We ran PET-OMat-S (machine-learned potential) on CaAlNi4 [F-43m, cubic] and found that its bulk modulus B0 is 122 GPa.

We ran PBEsol on Mg3Pt2Au [P4/mmm, tetragonal] (+0.75% (110) biaxial strain) and found that its average DOS within approximately ±0.2 eV of the Fermi level is 0.247 states/eV per atom, its total energy per atom referenced to zero strain is 1.015 meV/atom and its mean in-plane normal stress in the tension-positive convention is 1.309 GPa.

We ran HSE06 on Cd6HfO8 [Fm-3m, cubic] and found that its a-axis length is 9.392 Å, its ρ is 7.864 g/cm³ and its average nearest-neighbor distance ⟨dNN⟩ is 2.231 Å.

When PbBrI [R-3m] (-2% biaxial strain in the (0001) plane) is calculated with LDA, the total energy per atom referenced to zero strain is 2.921 meV/atom and the mean in-plane normal stress in the tension-positive convention is -0.673 GPa.

When LaTi2Zn [P4mm, tetragonal] is calculated with HSE06, the average DOS within approximately ±0.2 eV of the Fermi level is 0.771 states/eV per atom, the mean Fermi velocity ⟨vF⟩ is 3.983 10⁵ m/s, the GH is 42.94 GPa, the Hill-averaged Young's modulus is 108.5 GPa, the elastic constant C11 is 125.8 GPa and the elastic constant C12 is 28.29 GPa.

When LiTaIrAl [F-43m, cubic] is calculated with PBEsol, the cell volume per atom is 14 Å^3/atom.

We ran rSCAN on ZrGeO4 (zirconium germanate) [Cmmm, orthorhombic] and found that its effective mass of electrons is 0.40 m_0.

When Al3AsSb2 [I-4m2, tetragonal] is calculated with LDA, the effective mass of electrons is 0.10 m_0.

We ran PBEsol on Eu2Pd4AsP3 [Amm2] and found that its average DOS within approximately ±0.2 eV of the Fermi level is 1.016 states/eV per atom, its spin polarization P close to the Fermi level is 66.17 % and its maximum atom-resolved spin moment is 6.670 μ_B.

We ran LDA on In2GaAl2As5 [I-4m2, tetragonal] and found that its effective mass of electrons is 0.04 m_0.

When CuAlF5 [Immm, orthorhombic] is calculated with PBEsol, the cell volume per atom is 11 Å^3/atom.

We ran r²SCAN+D3(BJ) on HfZrS4 [P2/m, monoclinic] (-2.4% biaxial strain in (001), no Poisson relaxation) and found that its total energy per atom referenced to zero strain is 9.442 meV/atom and its mean in-plane normal stress in the tension-positive convention is -2.863 GPa.

We ran r2SCAN on Ir4Co [R-3m, rhombohedral] and found that its cell volume per atom is 14 Å^3/atom.

We ran r2SCAN on Ta2HfSiC4 [P3m1] and found that its cell volume per atom is 14 Å^3/atom.

We ran PET-MAD-S 1.6+D3(BJ) (machine-learned potential) on FrScSe2 [R-3m] and found that its GH is 24.52 GPa, its Hill-averaged Young's modulus is 61.34 GPa, its elastic constant C11 is 74.56 GPa, its elastic constant C12 is 21.57 GPa, its elastic constant C13 is 21.82 GPa and its elastic constant C33 is 90.83 GPa.

When InGa6P7 [R3m] (at 4 GPa) is calculated with PBEsol, the lowest zone-center optical phonon frequency (negative if imaginary) is 38.50 cm-1.

We ran SevenNet-l3i5 (machine-learned potential) on ilmenite-type LiNbO3 [R-3] and found that its formation energy is -2.5 eV/atom. In the lab, LiNbO3 (rhombohedral, R3c) shows a formation enthalpy of -1342 kJ/mol, or -2.782 eV/atom (powder, 298 K, oxide melt solution calorimetry with thermochemical cycle).

When Ba4Zr3PbO12 [Im-3m, cubic] is calculated with GW (G₀W₀@HSE06), the calculated lowest direct bandgap is 4.265 eV.

We ran PET-OMAD-S (machine-learned potential) on beta-tellurium trioxide (at 6 GPa) and found that its bulk modulus B0 is 124 GPa.

When In2Ga2AsBi3 [Pmm2, orthorhombic] is calculated with PBEsol (remark: metallic, and in good metals electrons carry most of the heat; the lattice part leaves out scattering by electrons, so may be too high), the lowest zone-center optical phonon frequency (negative if imaginary) is 21.70 cm-1, the lattice thermal conductivity at room temperature, averaged over x, y and z is 2.709 W/m-K and the isotropic average of the lattice thermal conductivity tensor at room temperature in the absence of isotopic disorder is 2.713 W/m-K.

We ran HSE06 on InGa5P5Sb [P3m1, trigonal] and found that its calculated lowest direct bandgap is 0.447 eV and its harmonic mean of the directional hole effective masses is 0.214 m_0.

We ran HSE06 on B12SiC [R3m] (remark: doubtful: the cell and its end members may not have kept one structure) and found that its enthalpy of mixing ΔH_mix from the R-3m end members B6C and B6Si is 16.92 meV/atom.

When Ti5Pt3 [Im-3m, cubic] is calculated with PET-OMAD-S (machine-learned potential), the cell volume per atom is 15 Å^3/atom.

When Ba2CuAuO4 [P4/mmm, tetragonal] (-1% (100) biaxial strain) is calculated with HSE06, the calculated energy gap is 0.0 eV.

We ran PBEsol on ScTiB4 [P6/mmm] (1 + 1 superlattice) (remark: doubtful: two programs disagree under PBEsol) and found that its bulk resistivity at room temperature is 6 μΩ-cm.

We ran optB88-vdW on HfZrS3Te [P3m1, trigonal] (remark: without LO-TO splitting) and found that its highest phonon wavenumber at q = 0 (without LO–TO splitting) is 324 cm-1.

When Heusler YPd2Sn (at 5 GPa) is calculated with AM05, the cell volume per atom is 18 Å^3/atom. Experiment gives YPd2Sn (Fm-3m) at ambient pressure a volume of 18.81 Å³/atom (diffraction).

We ran PBEsol on Ge3Si6C [Cm, monoclinic] and found that its lowest zone-center optical phonon frequency (negative if imaginary) is 92.02 cm-1.

When α-cadmium sulphate [Pmn21, orthorhombic] (at 2 GPa) is calculated with PBEsol, the Debye temperature from elastic constants is 359.4 K.

When InGa2B2As5 [R3m, rhombohedral] (at 3 GPa) is calculated with PBEsol, the lowest zone-center optical phonon frequency (negative if imaginary) is 26.26 cm-1.

We ran PBEsol on CrFeCoPb [F-43m, cubic] and found that its cell volume per atom is 13 Å^3/atom.

We ran r2SCAN on V2W [Fmmm, orthorhombic] and found that its average DOS within approximately ±0.4 eV of the Fermi level is 1.168 states/eV per atom.